DFT results

## B1 Ir2 Pd1 Sc1 (space group P4/mmm)
DFT-r2SCAN results
remark: metallic, and in good metals electrons carry most of the heat
bulk over shear modulus: 2.50
longitudinal sound speed: 5.18 km/s
transverse sound speed: 2.64 km/s
mean sound speed: 2.96 km/s
Debye temperature: 364 K
minimum lattice thermal conductivity: 0.99 W/(m K)

## Ni2 Sc4 Zn1 (space group R-3m)
DFT-r2SCAN results
remark: metallic, and in good metals electrons carry most of the heat
bulk over shear modulus: 3.06
longitudinal sound speed: 5.09 km/s
transverse sound speed: 2.43 km/s
mean sound speed: 2.73 km/s
Debye temperature: 310 K
minimum lattice thermal conductivity: 0.80 W/(m K)

## Ge2 Ir1 Rh1 Y1 (space group I-4m2)
DFT-r2SCAN results
remark: metallic, and in good metals electrons carry most of the heat
bulk over shear modulus: 1.95
longitudinal sound speed: 5.11 km/s
transverse sound speed: 2.82 km/s
mean sound speed: 3.14 km/s
Debye temperature: 360 K
minimum lattice thermal conductivity: 0.89 W/(m K)

## Ga3 Mg1 Ni4 Y2 (space group P-4m2)
DFT-r2SCAN results
remark: metallic, and in good metals electrons carry most of the heat
bulk over shear modulus: 3.52
longitudinal sound speed: 4.74 km/s
transverse sound speed: 2.15 km/s
mean sound speed: 2.43 km/s
Debye temperature: 284 K
minimum lattice thermal conductivity: 0.78 W/(m K)

## Dy1 Ge1 Li1 (space group P-62m)
DFT-r2SCAN results
remark: metallic, and in good metals electrons carry most of the heat
bulk over shear modulus: 1.24
longitudinal sound speed: 4.51 km/s
transverse sound speed: 2.81 km/s
mean sound speed: 3.09 km/s
Debye temperature: 338 K
minimum lattice thermal conductivity: 0.76 W/(m K)

## Cu1 Y2 Zn2 (space group C2/m)
DFT-r2SCAN results
remark: metallic, and in good metals electrons carry most of the heat
bulk over shear modulus: 2.73
longitudinal sound speed: 4.22 km/s
transverse sound speed: 2.09 km/s
mean sound speed: 2.35 km/s
Debye temperature: 255 K
minimum lattice thermal conductivity: 0.62 W/(m K)

## Mn1 O6 Pt3 (space group Cmmm)
r²SCAN+U results
bulk over shear modulus: 2.83
longitudinal sound speed: 5.46 km/s
transverse sound speed: 2.68 km/s
mean sound speed: 3.01 km/s
Debye temperature: 397 K
minimum lattice thermal conductivity: 1.2 W/(m K)

## Ba7 Sb1 Se5 (space group Cmcm)
r²SCAN+rVV10 results
bulk over shear modulus: 1.84
longitudinal sound speed: 3.46 km/s
transverse sound speed: 1.94 km/s
mean sound speed: 2.16 km/s
Debye temperature: 190 K
minimum lattice thermal conductivity: 0.36 W/(m K)

## Pb1 S1 (space group Pm-3m)
DFT-r2SCAN results
remark: metallic, and in good metals electrons carry most of the heat
bulk over shear modulus: 3.58
longitudinal sound speed: 3.21 km/s
transverse sound speed: 1.45 km/s
mean sound speed: 1.63 km/s
Debye temperature: 169 K
minimum lattice thermal conductivity: 0.41 W/(m K)
measured: Pb1 S1 (Fm-3m): longitudinal speed of sound = 3450 m/s, or 3.45 km/s (300 K, ultrasonic pulse-echo), transverse speed of sound = 1900 m/s (300 K, ultrasonic pulse-echo), mean speed of sound = 2.128 km/s; Pb1 S1 (cubic, Fm-3m): Debye temperature = 227 K (single crystal)

## Cu1 Ge1 Rh1 S4 (space group Imma)
DFT-r2SCAN results
bulk over shear modulus: 1.83
longitudinal sound speed: 6.03 km/s
transverse sound speed: 3.39 km/s
mean sound speed: 3.77 km/s
Debye temperature: 434 K
minimum lattice thermal conductivity: 1.1 W/(m K)

## Cu1 F2 O2 (space group C2/m)
r²SCAN+rVV10 results
bulk over shear modulus: 2.05
longitudinal sound speed: 3.33 km/s
transverse sound speed: 1.81 km/s
mean sound speed: 2.02 km/s
Debye temperature: 255 K
minimum lattice thermal conductivity: 0.70 W/(m K)

## Ag3 Au2 Ba1 (space group P6/mmm)
DFT-r2SCAN results
remark: metallic, and in good metals electrons carry most of the heat
bulk over shear modulus: 3.74
longitudinal sound speed: 3.08 km/s
transverse sound speed: 1.37 km/s
mean sound speed: 1.54 km/s
Debye temperature: 163 K
minimum lattice thermal conductivity: 0.41 W/(m K)

## Ba2 In1 Sn7 (space group P-4m2)
DFT-r2SCAN results
remark: metallic, and in good metals electrons carry most of the heat
bulk over shear modulus: 4.70
longitudinal sound speed: 2.88 km/s
transverse sound speed: 1.17 km/s
mean sound speed: 1.33 km/s
Debye temperature: 124 K
minimum lattice thermal conductivity: 0.29 W/(m K)

## Pt2 Ti2 Zn1 (space group P4/mbm)
DFT-r2SCAN results
remark: metallic, and in good metals electrons carry most of the heat
bulk over shear modulus: 3.32
longitudinal sound speed: 4.62 km/s
transverse sound speed: 2.14 km/s
mean sound speed: 2.41 km/s
Debye temperature: 284 K
minimum lattice thermal conductivity: 0.77 W/(m K)

## CaIrPdGa2 (space group P4/nmm)
DFT-r2SCAN results
remark: metallic, and in good metals electrons carry most of the heat
bulk over shear modulus: 4.14
longitudinal sound speed: 4.19 km/s
transverse sound speed: 1.79 km/s
mean sound speed: 2.02 km/s
Debye temperature: 228 K
minimum lattice thermal conductivity: 0.62 W/(m K)

## Zr3Ni4Si4 (space group Immm)
DFT-r2SCAN results
remark: metallic, and in good metals electrons carry most of the heat
bulk over shear modulus: 1.54
longitudinal sound speed: 7.13 km/s
transverse sound speed: 4.20 km/s
mean sound speed: 4.66 km/s
Debye temperature: 573 K
minimum lattice thermal conductivity: 1.5 W/(m K)